Bi1 Li3 (space group P63/mmc) (ε_[11-20] = +0.8%, uniaxial) was studied in LDA, where its atomic volume equals 19.8 A^3/atom.
PtAu (space group R-3m) (-0.8% biaxial strain in the (0001) plane) was studied in EAM (force field), where its atomic volume equals 16.9 A^3/atom.
cubic SrTiO3 (ε_[110] = -0.8%, uniaxial) was studied in GGA-PBEsol, where its atomic volume equals 11.7 A^3/atom. Measurements on unstrained SrTiO3 (Pm-3m) find a volume of 11.85 Å³/atom (diffraction).
As1 P1 Ru1 (space group Pmn21) (ε_[001] = -1.5%, uniaxial) was studied in PET-MAD-S 1.6+D3(BJ) (machine-learned potential), where its atomic volume equals 15.3 A^3/atom.
Within LDA, Ge2 Hf1 O8 Zr1 (space group I-4) is found to have an atomic volume of 10.1 A^3/atom.
Within GGA-PBEsol, PbMg2SeTe2 (space group Imm2) (-1% uniaxial strain along [010]) is found to have an atomic volume of 34.8 A^3/atom.
Cl4 In1 Na1 (space group P3m1) was studied in r2SCAN+D4, where its atomic volume equals 24.4 A^3/atom.
Within PET-OMat-S+D3(BJ) (machine-learned potential), SbSe2 (space group C2/c) is found to have an atomic volume of 27.2 A^3/atom.
Br3 Cl3 Cs2 Ge2 (space group P-4m2) (at a pressure of 1.5 GPa) was studied in GGA-PBE, where its atomic volume equals 31.3 A^3/atom.
Mo1 S3 Se1 W1 (space group P3m1) (ε_[0001] = -4.5%, uniaxial) was studied in PBE+D3(BJ), where its atomic volume equals 17.2 A^3/atom.
diamond (C) (at a pressure of 1.5 GPa) was studied in LDA, where its atomic volume equals 5.5 A^3/atom. In the lab, C (Fd-3m) at ambient pressure shows a volume of 5.67 Å³/atom (303 K, diffraction).
Within PET-MAD-S 1.6 (machine-learned potential), Ti5W3C4 (space group R3m) (+0.5% biaxial strain in the (0001) plane) is found to have an atomic volume of 12.8 A^3/atom.
Mo1 N2 Nb1 (space group Pmm2) was studied in r2SCAN+rVV10, where its atomic volume equals 10.5 A^3/atom.
Co1 Mo2 Pt1 Si2 (space group R-3m) was studied in GGA-PBEsol, where its atomic volume equals 15.7 A^3/atom.
Hf1 Ni1 Pd1 (space group Pnma) (at a pressure of 10 GPa) was studied in CHGNet 0.3.0 (machine-learned potential) (remark: doubtful: it relaxed to a cell whose proportions differ from the given one's by over 8%), where its atomic volume equals 14.9 A^3/atom.
Within PBE+D3(BJ), Bi2SbSe3 (space group P3m1) (+1% biaxial strain in the (0001) plane) is found to have an atomic volume of 28.6 A^3/atom.